Relaxed structures from a DFT study of Au on Ga's site in GaN (P63mc)

They can include metastable forms and reference structures, such as a clean host or a free molecule. Learned potentials proposed many of the starting structures, and made any amorphous part.

A periodic cell (AuGa35N36, charge +2), relaxed in HSE06 with forces of up to 0.23 eV/Å left:
72
Lattice="9.5516 0 0 4.7758 8.2719 0 0 0 10.3689" pbc="T T T"
Ga 3.214 1.869 0.039
Ga 6.316 1.877 0.02
Ga 4.754 4.601 0.011
Ga 7.883 4.64 0.038
Ga 11.174 4.622 0.04
Ga 6.361 7.283 0.035
Ga 12.732 7.308 0.018
Ga 9.537 7.357 0.016
N 3.193 1.845 1.966
N 6.375 1.847 1.953
N 4.765 4.599 1.958
N 7.947 4.604 1.968
N 11.146 4.612 1.968
N 6.365 7.351 1.966
N 9.547 7.361 1.958
N 12.736 7.368 1.953
N 9.601 1.876 2.083
Ga 1.66 0.887 2.636
Ga 4.783 0.919 2.607
Ga 7.924 0.907 2.621
Ga 3.183 3.685 2.618
Ga 6.352 3.688 2.612
Ga 9.549 3.757 2.638
Ga 4.77 6.433 2.608
Ga 7.962 6.442 2.613
Ga 11.137 6.452 2.606
N 4.773 0.925 4.549
N 4.773 6.435 4.548
N 11.139 6.445 4.548
N 1.598 0.92 4.566
N 7.961 0.929 4.557
N 3.179 3.683 4.56
N 6.358 3.688 4.553
N 9.547 3.694 4.573
N 7.958 6.445 4.553
Ga 3.192 1.85 5.189
Ga 9.559 1.848 5.17
Ga 6.352 1.856 5.175
Ga 4.767 4.602 5.196
Ga 7.94 4.611 5.185
Ga 11.15 4.612 5.189
Ga 6.362 7.343 5.186
Ga 12.735 7.344 5.173
Ga 9.548 7.362 5.19
N 3.169 1.84 7.146
N 6.339 1.848 7.128
N 9.536 1.839 7.147
N 4.753 4.592 7.149
N 7.933 4.6 7.14
N 11.127 4.596 7.148
N 6.349 7.341 7.138
N 12.72 7.339 7.125
N 9.536 7.354 7.144
Ga 1.587 0.902 7.708
Ga 7.922 0.908 7.668
Ga 9.524 3.692 7.707
Ga 4.76 0.917 7.762
Ga 3.166 3.676 7.778
Ga 6.345 3.68 7.772
Ga 4.759 6.427 7.769
Ga 7.947 6.436 7.768
Ga 11.124 6.436 7.76
N 7.845 0.865 9.637
N 1.673 0.838 9.704
N 4.763 0.919 9.729
N 3.163 3.674 9.739
N 6.347 3.684 9.734
N 9.51 3.799 9.713
N 4.765 6.435 9.731
N 7.958 6.441 9.726
N 11.124 6.439 9.725
Au 9.528 1.836 10.355

A periodic cell (AuGa35N36, charge +2), relaxed in DD-RSH-CAM with forces of up to 0.12 eV/Å left:
72
Lattice="9.5516 0 0 4.7758 8.2719 0 0 0 10.3689" pbc="T T T"
Ga 3.22 1.885 0.027
Ga 6.308 1.878 0.045
Ga 4.786 4.6 0.006
Ga 7.916 4.646 0.026
Ga 11.209 4.634 0.036
Ga 6.372 7.306 0.016
Ga 12.739 7.278 0.048
Ga 9.541 7.357 0.013
N 3.16 1.845 1.96
N 6.339 1.844 1.972
N 9.491 1.847 2.036
N 4.764 4.596 1.954
N 7.937 4.608 1.962
N 11.133 4.598 1.966
N 12.721 7.344 1.975
N 6.348 7.355 1.955
N 9.537 7.356 1.959
Ga 1.618 0.89 2.61
Ga 4.752 0.915 2.61
Ga 7.873 0.883 2.637
Ga 3.179 3.685 2.61
Ga 6.348 3.686 2.614
Ga 9.528 3.751 2.619
Ga 4.765 6.425 2.612
Ga 7.949 6.446 2.605
Ga 11.12 6.438 2.614
N 3.182 3.686 4.549
N 7.953 6.443 4.549
N 1.574 0.929 4.551
N 4.765 0.924 4.553
N 7.946 0.922 4.571
N 6.36 3.682 4.558
N 9.543 3.683 4.558
N 4.768 6.436 4.554
N 11.133 6.441 4.556
Ga 9.535 1.846 5.179
Ga 3.184 1.856 5.173
Ga 6.346 1.85 5.191
Ga 4.77 4.6 5.194
Ga 7.94 4.61 5.184
Ga 11.151 4.606 5.179
Ga 6.357 7.344 5.176
Ga 12.728 7.342 5.187
Ga 9.542 7.36 5.191
N 3.182 1.847 7.126
N 4.772 4.596 7.147
N 7.947 4.601 7.141
N 11.147 4.601 7.133
N 6.359 7.343 7.127
N 12.73 7.344 7.145
N 9.543 7.355 7.145
N 6.357 1.841 7.153
N 9.54 1.84 7.166
Ga 1.606 0.908 7.686
Ga 7.938 0.904 7.714
Ga 9.552 3.704 7.703
Ga 4.763 0.918 7.763
Ga 3.183 3.681 7.769
Ga 6.361 3.681 7.776
Ga 4.772 6.429 7.772
Ga 7.955 6.439 7.77
Ga 11.132 6.436 7.765
N 1.734 0.843 9.652
N 7.846 0.84 9.741
N 4.768 0.922 9.728
N 3.193 3.689 9.731
N 6.379 3.678 9.737
N 9.568 3.867 9.685
N 4.777 6.437 9.735
N 7.962 6.447 9.725
N 11.136 6.447 9.73
Au 9.494 1.847 10.356

A periodic cell (AuGa35N36), relaxed in DD-RSH-CAM:
72
Lattice="9.5516 0 0 4.7758 8.2719 0 0 0 10.3689" pbc="T T T"
Ga 3.186 1.853 0.016
Ga 7.939 4.606 0.012
Ga 11.159 4.588 0.016
Ga 6.368 7.326 0.01
Au 9.332 1.711 0.195
N 6.403 1.839 1.939
N 4.79 4.601 1.946
N 9.566 7.358 1.946
N 12.756 7.379 1.938
N 3.219 1.847 1.959
N 7.978 4.604 1.963
N 11.172 4.619 1.96
N 6.386 7.361 1.962
N 9.656 1.899 2.23
Ga 1.665 0.913 2.646
Ga 4.806 0.922 2.58
Ga 7.991 0.935 2.625
Ga 3.201 3.684 2.598
Ga 6.385 3.682 2.581
Ga 9.585 3.743 2.648
Ga 4.792 6.442 2.58
Ga 7.975 6.441 2.594
Ga 11.164 6.455 2.58
N 4.792 0.922 4.532
N 3.199 3.684 4.549
N 6.38 3.687 4.531
N 4.793 6.437 4.53
N 7.977 6.442 4.546
N 11.156 6.444 4.532
N 1.636 0.909 4.591
N 7.968 0.922 4.569
N 9.566 3.718 4.592
Ga 3.212 1.847 5.193
Ga 6.366 1.854 5.165
Ga 9.58 1.853 5.15
Ga 4.789 4.602 5.178
Ga 7.961 4.61 5.191
Ga 11.167 4.614 5.194
Ga 6.382 7.345 5.19
Ga 12.75 7.341 5.164
Ga 9.567 7.36 5.18
N 3.183 1.839 7.139
N 6.338 1.848 7.101
N 9.547 1.831 7.109
N 4.772 4.589 7.134
N 7.949 4.595 7.137
N 11.147 4.588 7.14
N 6.366 7.336 7.136
N 9.551 7.349 7.136
N 12.732 7.315 7.1
Ga 1.58 0.913 7.739
Ga 7.934 0.9 7.655
Ga 9.544 3.662 7.741
Ga 4.769 0.916 7.772
Ga 3.183 3.672 7.778
Ga 6.363 3.673 7.766
Ga 4.774 6.426 7.766
Ga 7.959 6.429 7.781
Ga 11.14 6.424 7.772
N 7.792 0.819 9.535
N 1.715 0.832 9.673
N 4.758 0.916 9.73
N 3.186 3.676 9.736
N 6.364 3.675 9.725
N 9.541 3.823 9.676
N 4.775 6.427 9.724
N 7.958 6.43 9.733
N 11.135 6.416 9.728
Ga 6.353 1.837 10.341
Ga 12.729 7.336 10.34
Ga 4.777 4.594 10.363
Ga 9.549 7.347 10.36
